First-principles data

Formula & Space group & System & Theory & Remark & Result & expt. \\
\hline
BaCrO4 & Pnma & - & optB86b-vdW & - & isotropic shear modulus 14.4 GPa; isotropic Young's modulus 39.7 GPa; isotropic Poisson's ratio 0.380; elastic constant C11 92.8 GPa; elastic constant C12 49.8 GPa; elastic constant C13 38.4 GPa & - \\
Ba₆Al₄(B₆O₁₃)(B₆O₁₄)(BO₃)₂ & #2 & - & r²SCAN & - & lattice constant a 7.025 Å; lattice constant b 13.926 Å; lattice constant c 14.756 Å; cell angle α 86.63 degrees; cell angle β 89.01 degrees; cell angle γ 83.52 degrees & - \\
rock-salt barium telluride & #225 & - & vdW-DF3-opt2 & - & formation energy -1.8 eV per atom & formation enthalpy = -64.4 kcal/mol (298 K) \\
Na₂ZnGe₂Se₆ & #140 & structure from r2SCAN with the rVV10 vdW correction & G0W0 from r²SCAN, plus r²SCAN's shift by spin-orbit coupling & - & calculated band gap 2.8 eV & Na2ZnGe2Se6 (tetragonal): band gap = 2.36 eV \\
lanthanum zirconate pyrochlore & - & - & GGA-PBE & - & elastic constant C33 263 GPa; elastic constant C44 85.0 GPa; elastic constant C66 85.0 GPa & - \\
Rb₃Sb₂Br₉ & #164 & - & HSE & - & volume 38 Å³ per atom & volume = 37.89 Å³/atom (diffraction) \\
CdCl2-type ferrous chloride & - & - & GGA-PBEsol & - & volume 21 Å³ per atom & volume = 21.91 Å³/atom (diffraction) \\
neodymium dititanate (Nd₂Ti₂O₇) & #4 & - & HSE & 4f levels left out & calculated least direct gap 4.63 eV & - \\